| compound | symmetry | system | method | remark | result | experiment |
|---|---|---|---|---|---|---|
| PbAl$_3$ | Pm$\bar{3}$m | - | DFT (PBEsol) | doubtful | density of electronic states g(E) within roughly 0.4 eV on either side of the Fermi level 0.479 states/eV per atom | - |
| TiSiC$_2$ | P3m1 | +2.25% axial strain along [11$\bar{2}$0] at fixed cross-section | r2SCAN meta-GGA | - | strain energy 6.122 meV atom⁻¹; uniaxial stress σ (positive in tension) 7.481 GPa | - |
| NbTaC$_2$ | P$\bar{6}$m2 | - | r2SCAN meta-GGA | - | density of electronic states g(E) within roughly 0.2 eV on either side of the Fermi level 0.790 states/eV per atom; average electron speed at the Fermi level 3.421 10⁵ m/s; arithmetic mean of the Voigt and Reuss shear moduli 117.1 GPa; polycrystalline Young's modulus (Hill) 309.8 GPa; elastic stiffness coefficient c$_{11}$ 501.9 GPa; elastic stiffness coefficient c$_{12}$ 178.6 GPa | - |
| cubic BP | - | - | DFT (PBEsol) | - | arithmetic mean of the Voigt and Reuss shear moduli 163.3 GPa; polycrystalline Young's modulus (Hill) 370.7 GPa; elastic stiffness coefficient c$_{11}$ 346.3 GPa; elastic stiffness coefficient c$_{12}$ 80.86 GPa; elastic stiffness coefficient c$_{44}$ 187.6 GPa | shear modulus = 136 GPa, Young's modulus = 362 GPa (polycrystal, nanoindentation), C11 = 315 GPa (cubic, single crystal, 298 K), C12 = 100 GPa (293 K), C44 = 160 GPa (293 K) |
| In$_2$RuLi | Fm$\bar{3}$m | - | DFT (PBEsol) | without LO-TO splitting | maximum zone-center phonon frequency (no LO-TO splitting) 347 1/cm | - |
| InSc$_2$Na$_3$S$_6$ | C2/m | - | DFT-LDA | doubtful: it includes the strain energy of another functional's geometry | mixing enthalpy with respect to R$\bar{3}$m NaInS$_2$ and R$\bar{3}$m NaScS$_2$ 22.31 meV atom⁻¹ | - |
| GaBAs$_2$ | P$\bar{4}$m2 | - | DFT-LDA | - | calculated E$_g$^dir 0.587 eV | - |
| 2H-SnS$_2$ | P$\bar{3}$m1 | external pressure of 1 GPa | HSE06 hybrid DFT | - | calculated E$_g$^dir 2.590 eV | SnS2 (P-3m1) at ambient pressure: smallest direct gap = 2.88 eV (optical measurement) |